rhombohedral Sc4PdAu2Ga in #166 / r²SCAN-L / volume 19.0 Å³ per atom
tetragonal CoNi2In3 in #123 / SevenNet-0 (machine-learned potential) / energy of formation -0.03 eV per atom
rhombohedral PbAl2ZrO6 in #155 / QSGW / calculated smallest direct gap 5.084 eV
orthorhombic plutonium (Pu) in #70, +3.6% (010) biaxial strain / HSE06 hybrid DFT / density of states within about 0.2 eV of the Fermi level 0.748 states/eV per atom / mean Fermi velocity 2.907 10⁵ m/s / energy relative to the unstrained cell 68.96 meV/atom / mean in-plane stress, positive in tension 17.73 GPa
hexagonal tungsten(VI) oxide (WO3) in #191 / r2SCAN meta-GGA / volume 10.6 Å³ per atom [lab value: WO3 (P21/c): volume = 13.24 Å³/atom (diffraction)]
cubic Ti7GaN2 in #225 / HSE06 hybrid DFT / density of states within about 0.2 eV of the Fermi level 0.857 states/eV per atom
orthorhombic BaCu2Se2 in #62, -1.5% (001) biaxial strain / r2SCAN meta-GGA / lattice constant a 9.445 Å / lattice constant b 4.135 Å / lattice constant c 10.90 Å / density 6.592 g/cm³ / mean distance to the nearest neighbour 2.609 Å / shortest distance from Ba to its first shell of neighbours 3.223 Å [lab value: BaCu2Se2 (Pnma): a = 9.595, b = 4.208, c = 10.773 Å (diffraction, on the paper's own axes)]
Y3Pd2In3 in P-62m, -2.4% biaxial strain in the (0001) plane / HSE06 hybrid DFT / calculated band gap 0.00 eV
rhombohedral SnGeSeTe in #160, +1% (10-10) biaxial strain / HSE06 hybrid DFT / lattice constant c 21.98 Å / density 5.888 g/cm³ / mean distance to the nearest neighbour 2.818 Å / shortest distance from Te to its first shell of neighbours 2.823 Å / longest distance from Te to its first shell of neighbours 2.844 Å / strain normal to the (10-10) plane -0.681 %
cubic SnTiF6 in #225 / DFT-LDA / bulk modulus 67 GPa
trigonal W2HfS2Se2Te2 in #156 / HLE17 / density of states within about 0.2 eV of the Fermi level 0.421 states/eV per atom
orthorhombic ZrPd6Ga in #38 / DFT (PBEsol) / density of states within about 0.4 eV of the Fermi level 0.491 states/eV per atom
MgCdO2 in P4/nmm / SevenNet-l3i5 (machine-learned potential) (remark: without LO-TO splitting) / top optical phonon 545 cm⁻¹
cubic HfPdPb in #216 / MACE-MPA-0 (machine-learned potential) / longitudinal speed of sound in a polycrystal 3.631 km/s / transverse speed of sound in a polycrystal 1.822 km/s / elastic Debye temperature 215.8 K
hexagonal MgNb2B6 in #191 / HSE06 hybrid DFT / calculated band gap 0.00 eV
cubic C4H12Br4FeP in #216, -1% (001) biaxial strain / rVV10 / largest spin moment on one atom 3.671 μB / energy relative to the unstrained cell 0.188 meV/atom / mean in-plane stress, positive in tension -0.207 GPa
orthorhombic BaSrAgCuO4 in #47 / PBEsol+DMFT / largest lasting moment of a d shell in the paramagnet 0.014 μB / largest instantaneous moment of a d shell 0.392 μB / mass enhancement of the quasiparticles 1.004
hexagonal AuAg2Sn3 in #194 / MS1 (remark: doubtful: it includes the strain energy of another functional's geometry) / energy of formation -0.14 eV per atom
cubic Sn3HgS4 in #215 / DFT (PBEsol) / energy of formation -0.12 eV per atom
trigonal HfSn3S6Se2 in #156 / MACE-MPA-0 (machine-learned potential) (remark: doubtful: it includes the strain energy of another functional's geometry) / energy of formation -0.66 eV per atom
rhombohedral GaScO3 in #160 / LAK / energy of formation -2.75 eV per atom
TiMo2S6 in Cm, -1% biaxial strain in the (100) plane / r²SCAN+D3(BJ) / energy relative to the unstrained cell 1.700 meV/atom / mean in-plane stress, positive in tension -1.427 GPa
Cu2CdTiSe4 in Amm2 / HSE06 hybrid DFT (remark: doubtful: it includes the strain energy of another functional's geometry) / energy relative to the I-42m order 79.42 meV/atom
rhombohedral SrGa2As2 in #166 / DFT (PBEsol) / volume 24.0 Å³ per atom